[AMSET without the carriers' screening of phonons (r2SCAN's bands fitted to HSE06's, with spin-orbit coupling)] ordered InAs0.25P0.75 (P-43m, cubic): AMSET thermopower at 600 K for 10¹⁹ cm⁻³ hole doping = 402 uV/K, hole POP scattering rate at 600 K (undoped crystal) = 55.8 per ps, ratio of the maximum p-type power factor along the best axis to the worst-axis power factor at the same carrier concentration (AMSET, 600 K) = 1.0
[r2SCAN+rVV10] Nb8 Ni1 P1 Te8 (C2/m, monoclinic): spin polarization of the current (negative for minority spin) = 1 %, rms group velocity of electrons at the Fermi energy = 1.92 10⁵ m/s, minimum plasma frequency over all directions = 0.70 eV, ρλ product = 51.7 10⁻¹⁶ Ω m², resistivity × electron MFP, best axis = 35.6 10⁻¹⁶ Ω m², ρλ along the worst axis = 154.7 10⁻¹⁶ Ω m²
[r²SCAN] Ag1 Al1 Mg2 (Fm-3m, cubic): D_calc = 4.11 g/cm³, formation energy ΔEcp relative to the most competing phases = 92 meV atom⁻¹, cohesive energy = 2.52 eV per atom, electronic density of states at the Fermi level N(EF) = 0.30 per eV per atom
[r²SCAN] L12 ZrIr3: energy width of the hyperbolic regime = 0.00 eV, chroma C* = 7, lightness in CIE L*a*b* colour space = 75, a* = 6, yellowness (b*) = -4, lowest plasma energy ħω_p over all polarisations = 6.25 eV
[r2SCAN+rVV10] S4 Sn2 Te1 Tl2 (C2/c, monoclinic), temperature: 300: largest principal value of the r2SCAN BTE lattice thermal conductivity tensor at 300 K = 0.68 W m-1 K-1, direction-averaged phonon thermal conductivity of the isotopically pure crystal at 300 K from the Boltzmann transport equation with r2SCAN = 0.60 W m-1 K-1, four-phonon scattering rate of heat-carrying phonons normalized to their total rate at 300 K (Boltzmann equation, r2SCAN functional) = 20.5 %, phonon mean free path at 50% cumulative lattice thermal conductivity at 300 K (BTE, r2SCAN) = 18.9 nm, κph,a (300 K, r2SCAN BTE) = 0.67 W m-1 K-1, lattice contribution to the thermal conductivity along b at 300 K (Boltzmann transport, r2SCAN meta-GGA) = 0.52 W m-1 K-1
[r²SCAN] Be2 Ge1 O4 (Pnnm, orthorhombic): V/N = 8.0 Å³ per atom
[r2SCAN+rVV10] Bi1 Nd2 O2 (I4/mmm, tetragonal): D_calc = 7.95 g/cm³, formation energy ΔEcp relative to the most competing phases = -91 meV atom⁻¹, electronic density of states at the Fermi level N(EF) = 0.14 per eV per atom
[Boltzmann equation in r2SCAN, with Zn's mass set to 27] Al2 N4 Si1 Zn1 (I-42m, tetragonal), temperature: 300, mass of: Zn, mass: 27.0: Tr(κph)/3 at T = 300 K from the phonon Boltzmann equation at the r2SCAN level, with one atomic species assigned a different mass = 115.39 W m-1 K-1, r2SCAN Boltzmann-transport lattice thermal conductivity κl along the best-conducting direction at 300 K after mass substitution on one element = 120.09 W m-1 K-1, κ_lat along the lowest-conductivity axis (T = 300 K, BTE, r²SCAN, mass of one atomic species changed) = 113.04 W m-1 K-1, lattice thermal conductivity anisotropy κ_max/κ_min at 300 K with one element's mass changed (BTE, r2SCAN) = 1.06, isotopically pure average lattice thermal conductivity at 300 K (r2SCAN, BTE, one element's mass changed) = 119.97 W m-1 K-1, mean relative phonon linewidth at 300 K (BTE, r2SCAN, one element's mass changed) = 0.31 %
[AMSET without the carriers' screening of phonons (r2SCAN's bands fitted to HSE06's, with spin-orbit coupling)] MgHg3Te4 (P-43m), temperature: 600, bands: hse06, carriers: holes, doping: 19: AMSET thermopower at 600 K for 10¹⁹ cm⁻³ hole doping = 370 uV/K, AMSET-calculated p-type power factor maximized over carrier concentration at 600 K = 10.6 μW/(cm K²), maximum p-type power factor along the best axis at 600 K from AMSET = 10.6 μW/(cm K²), ratio of the maximum p-type power factor along the best axis to the worst-axis power factor at the same carrier concentration (AMSET, 600 K) = 1.0, dimensionless figure of merit at 600 K, optimized over hole concentration, for an assumed phonon thermal conductivity = 0.45
[r²SCAN] sodium hydride (P6_3/mmc, hexagonal): compression modulus = 24 GPa [experiment: NaH (NaCl, Fm-3m): bulk modulus = 19 GPa]
[r²SCAN] Mg6 Pd3 Sn1 (P4/mmm, tetragonal): 300 K resistivity of 8-nm-wide square nanowires calculated with the r²SCAN functional = 17.9 μΩ cm
[r²SCAN] LiAgPbTe2 (P3m1): E_form = -0.58 eV per atom
[r2SCAN+rVV10] honeycomb lithium iridate: compression modulus = 139 GPa [experiment: bulk modulus = 106 GPa (single crystal, synchrotron single-crystal XRD to 3.8 GPa)]
[Boltzmann equation in PET-MAD, on a structure that the potential relaxed and DFT didn't] Rh1 Sb1 Te1 (P2_13, cubic), temperature: 300: average κL at 300 K (MLIP, BTE) = 17.70 W m-1 K-1, lattice thermal conductivity along the most conductive direction at 300 K from the Boltzmann transport equation with a machine-learned potential = 17.70 W m-1 K-1, lowest principal lattice thermal conductivity (LTC) at 300 K from a phonon BTE calculation with a machine learning potential (MLP) = 17.70 W m-1 K-1, highest-to-lowest directional ratio of lattice thermal conductivity κl at 300 K obtained by solving the BTE with a machine learning potential (MLP) = 1.00, MLIP-BTE average κ_lat at 300 K with no isotope scattering = 18.58 W m-1 K-1, average phonon broadening relative to mode frequency at 300 K from the BTE with a machine-learning force field = 0.24 %
[r2SCAN+rVV10, for the best-conducting or the mean polarisation] Hf3 Nd1 S6 (Cmcm, orthorhombic): energy of the lowest-lying plasmon mode for the most conducting or the mean polarization = 1.81 eV
[HSE] TlCuZrSe3 (Cmcm): computed minimum direct band gap = 1.08 eV
[r2SCAN+rVV10] Ga2Te5 (I4/m): κph,a (300 K, r2SCAN BTE) = 2.54 W m-1 K-1, lattice contribution to the thermal conductivity along b at 300 K (Boltzmann transport, r2SCAN meta-GGA) = 2.54 W m-1 K-1, c-axis lattice thermal conductivity at 300 K from the Boltzmann transport equation with r2SCAN = 4.28 W m-1 K-1, phonon mean free path at 50% cumulative lattice thermal conductivity at 300 K (BTE, r2SCAN) = 55.5 nm, direction-averaged phonon thermal conductivity of the isotopically pure crystal at 300 K from the Boltzmann transport equation with r2SCAN = 3.18 W m-1 K-1, four-phonon scattering rate of heat-carrying phonons normalized to their total rate at 300 K (Boltzmann equation, r2SCAN functional) = 7.3 %
[Meep, on r2SCAN with the gap of HSE06] F2 Gd2 O4 Te1 Y2 (I4/mmm, tetragonal), gap: HSE06, wavelength: 193, period: 100, width: 30, height: 150: wire-grid PER at 193 nm = 45.1 dB, transmission of the wire grid at 193 nm = 28 %
[r²SCAN] Ge1 Na3 (P4_2/mnm, tetragonal): D_calc = 1.94 g/cm³, formation energy ΔEcp relative to the most competing phases = 40 meV atom⁻¹, electronic density of states at the Fermi level N(EF) = 0.47 per eV per atom
[r2SCAN+rVV10] SrBi3 (Pm-3m): rigidity modulus = 14 GPa, elastic modulus = 39 GPa
[r²SCAN] Al1 Cr1 Ge1 (Fdd2, orthorhombic): E_form = -0.05 eV per atom
[r²SCAN] Ca1 Co1 N1 (1 0 1) surface (P4_2/mmc, tetragonal): VBM depth below vacuum = 2.86 eV
[r²SCAN] As2 Mg3 Mo1 S2 (P6_3/mmc, hexagonal): E_form = -1.05 eV per atom
[r²SCAN] NaCl-type hafnium(IV) carbide: electron-phonon resistivity at 300 K = 13.0 μΩ cm [experiment: resistivity = 37 μΩ cm (298 K)]
[r²SCAN] Ba1 Na2 O1 (P4/nmm, tetragonal): V/N = 29.1 Å³ per atom
[GGA-PBEsol] As1 Cu2 Li1 (F-43m, cubic): D_calc = 6.84 g/cm³, formation energy ΔEcp relative to the most competing phases = 151 meV atom⁻¹, electronic density of states at the Fermi level N(EF) = 0.27 per eV per atom
[G0W0 with spin-orbit coupling] As1 B2 P1 (Pna2_1, orthorhombic): computed Eg = 1.98 eV
[r²SCAN] Ta5Fe6GeSb4 (I-4): D_calc = 11.50 g/cm³, formation energy ΔEcp relative to the most competing phases = 118 meV atom⁻¹, cohesive energy = 5.19 eV per atom, electronic density of states at the Fermi level N(EF) = 0.40 per eV per atom
[r2SCAN+rVV10] Cs3 In1 Sb2 (Ibam, orthorhombic): E_form = -0.61 eV per atom
[r²SCAN] B6 Gd1 Mg1 Ru1 (Pmma, orthorhombic): phonon mean free path at 50% cumulative lattice thermal conductivity at 300 K (BTE, r2SCAN) = 139.2 nm, four-phonon scattering rate of heat-carrying phonons normalized to their total rate at 300 K (Boltzmann equation, r2SCAN functional) = 1.7 %, increase in κL from natural abundance to isotopically pure at 300 K in r2SCAN = 14.8 %
[DFT-LDA] LaSiO (R-3m): E_form = -2.30 eV per atom
[r2SCAN+U] Co1 Ge1 O4 Pb1 (P6_3, hexagonal): E_form = -1.58 eV per atom